{"compound": "tetragonal MgZnHg2Te4", "space_group": "I-42m", "system": "(001)-plane biaxial strain: +2%", "method": "TPSSh", "calculated VBM–CBM gap [eV]": 1.03}
{"compound": "monoclinic CoPdNi2Si4", "space_group": "Pm", "system": "(001)-plane biaxial strain: -1.5%", "method": "DFT-HSE06", "calculated VBM–CBM gap [eV]": 0.00}
{"compound": "A15 V3Ge", "system": "+0.5% strain applied along the [110] axis", "method": "PET-OMAD-S (machine-learned potential)", "cell volume per atom [A^3/atom]": 13.0, "experiment": "unstrained V3Ge (Pm-3n): volume 13.61 Å³/atom (diffraction)"}
{"compound": "rhombohedral ErPdO2", "space_group": "R-3m", "method": "DFT-HSE06", "calculated VBM–CBM gap [eV]": 0.00}
{"compound": "FeCoNi", "space_group": "Amm2", "method": "SevenNet-l3i5 (machine-learned potential)", "E_f [eV/atom]": -0.06}
{"compound": "Ba2CuH6", "space_group": "I4/mmm", "method": "DFT-PBEsol", "cell volume per atom [A^3/atom]": 12.9}
{"compound": "Xe", "space_group": "P63/mmc", "system": "at 4.5 GPa", "method": "rVV10", "cell volume per atom [A^3/atom]": 40.5}
{"compound": "Rb2Sc2Bi2Te", "space_group": "I4/mmm", "method": "DFT-HSE06", "remark": "doubtful: it includes the strain energy of another functional's geometry", "E_f [eV/atom]": -0.74}
{"compound": "USn3", "space_group": "P4/mmm", "method": "PBEsol+SOC", "magnetic moment per atom [μB per atom]": 0.00}
{"compound": "orthorhombic Ni6Al5Si", "space_group": "Cmmm", "method": "DFT-HSE06", "E_f [eV/atom]": -0.69}
{"compound": "rhombohedral NaAlS2", "space_group": "R-3m", "method": "RPA@r2SCAN", "E_f [eV/atom]": -1.27}
{"compound": "tetragonal Sc4RuCo", "space_group": "I422", "system": "at p = 6 GPa", "method": "SevenNet-l3i5 (machine-learned potential)", "cell volume per atom [A^3/atom]": 18.5}